DFT results

Within DFT-PBE, LaNbO4 (space group P-4m2) is found to have a volume per atom of 12.8 Å³/atom. Experimentally, LaNbO4 (C2/c) has a volume of 13.95 Å³/atom (diffraction).

ditungsten pentoxide (W2O5) (space group Cmmm) (biaxially strained by +0.5% in the (001) plane) was studied in optB88-vdW, where its density of states within about 0.2 eV of the Fermi energy equals 0.262 states/eV per atom, its energy difference ΔE with respect to the unstrained lattice equals 1.144 meV atom⁻¹ and its mean biaxial stress (tension positive) equals 2.615 GPa.

NaH6SeO6F (space group R3) was studied in DFT-PBEsol, where its volume per atom equals 8.6 Å³/atom.

VSnAs2Cl2 (space group P2/m) (at 0.5 GPa) was studied in DFT (LDA), where its total magnetic moment per atom equals 0.08 Bohr magnetons per atom.

Within DFT-PBEsol, GeSi5 (space group Imm2) (at a pressure of 4 GPa) (remark: without LO-TO splitting) is found to have a highest-frequency Γ mode without LO–TO splitting of 522 cm^-1.

ordered Cd0.5Zn0.5Te (space group P-4m2) was studied in DFT-r2SCAN, where its minimum optical phonon frequency ω_min at the Γ point (imaginary modes negative) equals 46.02 cm^-1.

NiTi2 (space group Fm-3m) was studied in DFT-PBEsol, where its νH equals 0.455, its vL (polycrystal) equals 5.212 km/s, its transverse wave speed cT in a polycrystalline solid equals 1.500 km/s and its θD from the mean sound velocity equals 202.1 K.

potassium hydrogen difluoride (KHF2) (space group I4/mcm) (biaxially strained by +1.2% in the (110) plane) was studied in DFT (LDA), where its energy difference ΔE with respect to the unstrained lattice equals 0.381 meV atom⁻¹ and its mean biaxial stress (tension positive) equals 0.908 GPa.